Simulation summary

1. monoclinic NiFeSb4 [P2/m]: r2SCAN meta-GGA largest local moment 1.47 μ_B, magnetisation μ0M 0.00 T, magnitude of the spin polarization at the Fermi level 0.0 %, energy by which FM order is favored over the best competing order -14 meV per magnetic atom
2. rock-salt KBr: HSEsol calculated minimum direct band gap 5.52 eV, mass density 2.81 g/cm³, energy above the convex hull of competing phases -294 meV per atom; vs experimental value: optical gap = 6.7 eV (lowest absorption peak), density = 2.75 g/cm³ (rocksalt)
3. tetragonal Cr5Li6Na4F24 [P-4]: r²SCAN+U (remark: the magnetic order is undecided) net spin moment 0.41 Bohr magnetons per atom
4. orthorhombic CoVP [Pnma], spin-unpolarized: r2SCAN meta-GGA shear modulus 132 GPa, Young's modulus E 337 GPa
5. RbCrF3 [P4/mbm]: r²SCAN+U heat of formation -2.88 eV per atom
6. CsBi2CdO6 [P-1]: r²SCAN+rVV10 heat of formation -1.19 eV per atom
7. orthorhombic Be4BaO5 [Cmm2]: r2SCAN meta-GGA net spin moment 0.00 Bohr magnetons per atom
8. rhombohedral Cu3SbS3 [R-3]: r2SCAN meta-GGA mass density 4.87 g/cm³, energy above the convex hull of competing phases 103 meV per atom, E_coh per atom 3.51 eV per atom; vs experimental value: Cu3SbS3 (skinnerite, monoclinic, P21/c): density = 5.07 g/cm³ (single crystal)
9. monoclinic Cr2NiO7 [P2_1]: r²SCAN+U largest local moment 1.67 μ_B, magnetisation μ0M 0.00 T, energy by which FM order is favored over the best competing order -2 meV per magnetic atom
10. tetragonal Pd2MnV [I4/mmm]: r2SCAN meta-GGA average volume per atom 14.5 Å³ per atom
11. orthorhombic Sn3KAs3 [Pnma]: r²SCAN+rVV10 heat of formation -0.32 eV per atom
12. Ca2NiO2Cl2 [I4/mmm]: r²SCAN linear response spin-wave bandwidth (linear response) 142 meV, Curie-Weiss temperature from linear response -439 K, linear-response magnon speed 60.6 km s⁻¹